First-principles data

crystal & symmetry & system & theory & result & lab value \\
\hline
Ni3Sn-type LaAl3 & P63/mmc & - & DFT (PBEsol) & density 4.21 g/cm^3; energy above the convex hull of competing phases -17 meV/atom; N(EF) 0.37 per eV per atom & density = 4.12 g/cm³ (X-ray density) \\
GdAg14Cd6InSn6Te14Se14 & P1 & - & r²SCAN+rVV10 & formation energy per atom -0.34 eV atom⁻¹ & - \\
Hf3Ti4Nb9Ge8C12 & R3m & - & r2SCAN meta-GGA & density 7.78 g/cm^3; energy above the convex hull of competing phases 67 meV/atom; cohesive energy Ec 6.71 eV atom⁻¹; N(EF) 0.37 per eV per atom & - \\
Ca3Zn2As2Se2 & R-3m & - & r²SCAN+rVV10 & formation energy per atom -1.48 eV atom⁻¹ & - \\
OsAl & Pm-3m & - & r2SCAN meta-GGA & formation energy per atom -0.44 eV atom⁻¹ & formation enthalpy = -77 kJ/mol (powder, direct synthesis calorimetry) \\
NaLa2Sb3SeI & C2/m & - & r²SCAN+rVV10 & shear elastic modulus 26 GPa; elastic modulus (E) 66 GPa & - \\
HoScB4 & P6/mmm & - & r2SCAN meta-GGA & density 6.41 g/cm^3; energy above the convex hull of competing phases 11 meV/atom; N(EF) 0.29 per eV per atom & - \\
KBa2Pu2O6F & Cmc21 & (100) surface, slab: large & the study of adsorption in HSE06 (starting from r²SCAN+rVV10's structures) & adsorption energy E_ads of CO calculated with the HSE06 hybrid functional -0.74 eV & - \\